DFT results

LiGaSiTe4 (I-4, No. 82) by r2SCAN meta-GGA => magnetization M 0.00 μB/atom
CsNp2O7 (P21, No. 4) by r2SCAN meta-GGA => density 6.61 g/cm^3, signed distance to the hull of all other phases (positive above) 18 meV per atom, cohesive energy per atom 5.65 eV per atom
Tl2TeSe4 (Cmcm) by HSE06 hybrid DFT => calculated minimum direct energy gap 0.92 eV, calculated Eg^SOC 0.72 eV
LiGdSi (P-62m, No. 189) by r2SCAN meta-GGA => highest magnetic moment on any atom 7.13 μ_B, Js 0.44 T, modulus of the electron spin polarization P(EF) 23 %, energy by which FM order is favored over the best competing order -12 meV per magnetic atom
RbNbTeO6 (Imma) by an optimally tuned hybrid (PBE-based) => optimally tuned αSR 20.9 %, spread of the WF selected for tuning 1.31 Å²
AgP2O6 (P21, No. 4) by r2SCAN meta-GGA => highest magnetic moment on any atom 0.46 μ_B, Js 0.00 T, energy by which FM order is favored over the best competing order -45 meV per magnetic atom
Mg2HfTiO6 (R3, No. 146) by HSE06 hybrid DFT => calculated energy gap 5.55 eV
P4N3Cl11 (P1, No. 1) by r²SCAN+D4 => formation energy per atom -0.75 eV per atom
Cs3ZnF5 (P-43m, No. 215) by r2SCAN meta-GGA => formation energy per atom -2.79 eV per atom
MnCr2O7 (R-3, No. 148) by r²SCAN+U => formation energy per atom -1.75 eV per atom
scheelite-type silver perrhenate by DFT (PBE) => magnetization M 0.00 μB/atom
strontium selenite (P21/m, No. 11) by HSE06 hybrid DFT => calculated minimum direct energy gap 5.15 eV
Ca3PtO (Pm-3m, No. 221) by DFT (PBE) => cell volume per atom 20.8 A^3/atom
Ni3V3S8 (Cm, No. 8) by r2SCAN meta-GGA (remark: the magnetic order is undecided) => highest magnetic moment on any atom 1.50 μ_B, Js 0.16 T, modulus of the electron spin polarization P(EF) 98 %
TlBa2PaO6 (P21/c) by HSE06 hybrid DFT => calculated energy gap 3.97 eV
CoMnPN3 (Cc, No. 9) by a test of r²SCAN+rVV10's magnetic order (no splitting calculated) => average altermagnetic spin splitting (HSE06) 0.000 eV
Cu2BeS2 (P-4m2, No. 115) by HSE06 hybrid DFT => magnetization M 0.00 μB/atom
CaCu4Mn3O12 (Im-3) by r2SCAN meta-GGA => magnetization M 0.00 μB/atom
poly(dicarbon monofluoride) (P-3m1, No. 164) by r²SCAN+rVV10 => density 3.33 g/cm^3, signed distance to the hull of all other phases (positive above) 222 meV per atom, cohesive energy per atom 6.06 eV per atom
α-BaZn2As2 (Pnma, No. 62) by HSE06 hybrid DFT => calculated energy gap 0.73 eV [experiment: BaZn2As2 (tetragonal ThCr2Si2-type (beta), I4/mmm): band gap = 0.23 eV (ceramic, four-probe dc conductivity)]
CsWF6 (P-1) by r²SCAN+U (remark: the magnetic order is undecided) => magnetization M 0.12 μB/atom
CoGeTe (P21/c, No. 14) by r2SCAN meta-GGA => magnetization M 0.00 μB/atom
BaAuSn (P-6m2) by r2SCAN meta-GGA => bulk modulus B 39 GPa
AlPO4 (I-4) by r2SCAN meta-GGA => shear elastic modulus 24 GPa, Young's modulus E 52 GPa [experiment: AlPO4 (α-quartz type, P3121): shear modulus = 33.02 GPa (298 K, Hill average from single-crystal constants, ultrasonic pulse)]